Compound  Symmetry  Case  expt.  Theory  V/N [Å3/atom]
SrCaGe  Pnma  -  volume 30.77 Å³/atom (diffraction)  r²SCAN  30.5
Fe4TiP12  Im-3  -  -  r²SCAN  13.5
Ta2GdGe2  I4/mmm  -  -  r²SCAN  19.6
WTa3AlTe4  Ima2  spin polarization neglected  -  r²SCAN+rVV10  26.1
Rb7Fe2F11  C2/m  -  -  r²SCAN+U  18.9
MnF3  P6/m  -  MnF3 (C2/c): volume 12.55 Å³/atom (diffraction)  r²SCAN+U  15.6
FeCoSrO4  Cc  -  -  r²SCAN  14.5
MoWZnO7  P2_1  -  -  r²SCAN  12.3
Zr4Ba4Te3Se9  Pm  -  -  r²SCAN+D3  29.2
Al3Os2  I4/mmm  -  -  r²SCAN  13.7
Ga4PtIr3Y2  P-4m2  -  -  GGA-PBE  18.4
Na2LiSn  P63/mmc  -  -  r²SCAN  27.0
AlLiO2  C2/m  -  AlLiO2 (P41212): volume 10.52 Å³/atom (diffraction)  r²SCAN  7.7
PbPt7PdOs  I4/mmm  -  -  r²SCAN  15.8
NiFeTi2  P4/mmm  -  -  r²SCAN  13.3
SnTlF3  R-3  -  -  r²SCAN+rVV10  19.6
1T-NbS2  P-3m1  -  -  r²SCAN  20.4
AgRbO  I4/mmm  -  volume 23.74 Å³/atom (diffraction)  r²SCAN+rVV10  23.7
CuMgSi  Pnma  -  -  r²SCAN  15.1
Rh3Mn2Ge  P-3m1  -  -  r²SCAN+rVV10  13.6
NiCoMo  Pnma  -  -  GGA-PBEsol  11.8
MnNaSbO3  P-1  -  -  r²SCAN+U  15.3
SrPd2Pb2  I4/mmm  -  -  r²SCAN  25.9
ZnLaSb2  P4/nmm  -  -  r²SCAN+rVV10  26.1
TiMnN2  I4_1/amd  -  -  r²SCAN  9.6
Pb2InCl5  Amm2  -  -  HSEsol  29.3
Ti2USrO6  Pmn2_1  -  -  r²SCAN  12.0
AuTaCl7  C2  -  -  r²SCAN+D4  28.7
TiOF2  R-3  -  -  GGA-PBEsol  17.5
vacancy-ordered double perovskite TiK2Cl6  -  -  volume 26.08 Å³/atom (diffraction)  r²SCAN+rVV10  25.1
La3Ta2N6  I4/mmm  -  volume 15.38 Å³/atom (293 K, diffraction)  GGA-PBE  15.3
Sc2PtCaO5  Cmcm  -  -  r²SCAN  12.7